{"compound": "cubic strontium difluoride", "method": "PBEsol", "average ε∞": 2.280, "long-wavelength index of refraction (isotropic average)": 1.510, "ne − no": 0.000, "measured": "electronic permittivity 2.07 (on a single crystal), refractive index 1.459 (at 300 nm)"}
{"compound": "chalcopyrite LiGaTe2", "space_group": "I-42d", "method": "PBEsol", "average ε∞": 7.577, "long-wavelength index of refraction (isotropic average)": 2.753}
{"compound": "trigonal SiGe₅C₆", "space_group": "P31m", "method": "PBEsol", "remark": "doubtful", "average ε∞": 9.421, "long-wavelength index of refraction (isotropic average)": 3.069}
{"compound": "sulvanite-type copper niobium sulfide", "space_group": "P4̄3m", "method": "r2SCAN+D3(BJ)-ATM", "average ε∞": 6.267, "long-wavelength index of refraction (isotropic average)": 2.503, "ne − no": 0.000}